Formula; Space group; expt.; Functional; Result
NaOsO3; Pnma; a = 5.338, b = 5.383, c = 7.582 Å (orthorhombic perovskite, single crystal, Pbnm setting, single-crystal XRD, on the paper's own axes); HSEsol; "lattice constant a 5.333 Å; lattice constant b 7.507 Å; lattice constant c 5.278 Å"
PdIn; Pm3̄m; a = 3.249 Å (B2); LDA; lattice constant a 3.214 Å
B33 HfPt; Cmcm; -; RPBE; "lattice constant a 3.425 Å; lattice constant b 10.425 Å; lattice constant c 4.337 Å"
Y₃Sc₂Al₃O₁₂ garnet; -; a = 12.324 Å; PBE; lattice constant a 12.421 Å
melilite-type Sr₂CdGe₂OS₆; -; a = 9.608 Å (tetragonal); r2SCAN0; "lattice constant a 9.638 Å; lattice constant c 6.227 Å"
CaC2-type gadolinium dicarbide; -; a = 3.718, c = 6.275 Å (α, tetragonal CaC2 type); optB88-vdW; "lattice constant a 3.730 Å; lattice constant c 6.274 Å"
ruthenium (Ru); -; a = 2.706, c = 4.282 Å (hcp, 293 K); r2SCAN; "lattice constant a 2.704 Å; lattice constant c 4.261 Å"
Ni₃Sn₄; C2/m; a = 12.214, b = 4.06, c = 5.219 Å (diffraction, on the paper's own axes); optB88-vdW; "lattice constant a 12.337 Å; lattice constant b 4.082 Å; lattice constant c 5.278 Å; cell angle β 104.62 degrees"
orthorhombic arsenic(V) oxide; -; a = 4.626, b = 8.45, c = 8.646 Å (diffraction, on the paper's own axes); HSEsol; "lattice constant a 4.605 Å; lattice constant b 8.434 Å; lattice constant c 8.627 Å"
ZrAu₂; I4/mmm; a = 3.53 Å (MoSi2 type); rVV10; "lattice constant a 3.624 Å; lattice constant c 8.946 Å"
Ba₅(BO₃)₃F; Pnma; a = 7.608, b = 14.83, c = 10.287 Å (293 K, diffraction, on the paper's own axes); PBE+D3; "lattice constant a 7.623 Å; lattice constant b 14.849 Å; lattice constant c 10.303 Å"
mercuric sulfate (HgSO₄); Pmn2₁; a = 6.572, b = 4.778, c = 4.812 Å (diffraction, on the paper's own axes); revPBE+D3; "lattice constant a 6.621 Å; lattice constant b 4.868 Å; lattice constant c 4.927 Å"